DFT results

## Fe3CoPt8 in P2/m, monoclinic
PET-OMat-S (machine-learned potential) results
remark: not the ground state; without LO-TO splitting
ω_max(Γ): 218 cm-1

## TaNbAl6 in C2, monoclinic
LDA results
N(E) within ~0.4 eV of EF: 0.166 states/eV per atom

## ZnP2O6 in Cc, +1% uniaxial strain along [010]
PBEsol results
volume per atom: 13.5 Å^3/atom
observed: unstrained ZnP2O6 (Cc): volume 13.17 Å³/atom (293 K, diffraction)

## TiMoSi in P-62m, hexagonal, in the unit cell of TiCoSi
LDA results
N(E) within ~0.2 eV of EF: 0.876 states/eV per atom

## Ru7Ni3 in Amm2, orthorhombic, +1.6% equibiaxial strain in (100)
PET-OMat-S (machine-learned potential) results
volume per atom: 13.3 Å^3/atom

## Ga3AlN4 in P3m1, trigonal
WC results
directionally averaged hole effective mass (harmonic mean): 0.538 m₀

## Ni4In3Al3 in P2/m, monoclinic
MACE-MPA-0 (machine-learned potential) results
Voigt–Reuss–Hill shear modulus: 56.96 GPa
Young's modulus E in the Hill approximation: 144.6 GPa

## MoHfCN in R3m, rhombohedral
PBE results
remark: doubtful: it includes the strain energy of another functional's geometry
enthalpy of formation: -0.74 eV per atom

## Hg7ZnSe3Te5 in R3m, rhombohedral, +0.75% equibiaxial strain in (0001)
PBEsol results
ΔE vs. the undeformed cell: 0.843 meV atom⁻¹
average in-plane normal stress (+ tensile, − compressive): 0.582 GPa

## ZrSiO4 in Pmc21
PBE results
density ρ: 2.884 g cm⁻³
mean nearest-neighbor separation: 1.759 Å
cell parameter a: 5.990 Å
cell length b: 8.289 Å
lattice parameter c: 4.251 Å
mean Zr-site bond distance (CN = 4): 2.037 Å
observed: ZrSiO4 (zircon (high), I41/amd): density 4.68 g/cm³

## Li2HfWO6 in R3, +3.6% uniaxial strain along [0001]
PBE results
remark: doubtful: the result may have an error that comes from the set-up or the analysis
average electron effective mass: 1.13 m₀

## Cr2HfTiN4 in P2/m
PBEsol results
remark: doubtful
magnetic moment per atom: 0.52 μB per atom

## hexagonal Lu2O3
r2SCAN results
volume per atom: 12.3 Å^3/atom
observed: Lu2O3 (I213): volume 14.02 Å³/atom (diffraction)

## RuV2WO10 in Pmn21, +3% biaxial strain in the (001) plane
r2SCAN results
cell parameter a: 5.632 Å
cell length b: 12.00 Å
lattice parameter c: 6.526 Å
density ρ: 4.118 g cm⁻³
mean nearest-neighbor separation: 1.760 Å
d_min(Ru–first shell): 1.763 Å

## Ga4Al3As7 in R3m, rhombohedral
LDA results
calculated E_gap: 0.87 eV

## Ti3SeS2 in Cm
PBEsol results
cell parameter a: 8.625 Å
cell length b: 3.270 Å
lattice parameter c: 6.526 Å
density ρ: 5.276 g cm⁻³
mean nearest-neighbor separation: 2.453 Å
β angle of the conventional unit cell: 101.3 °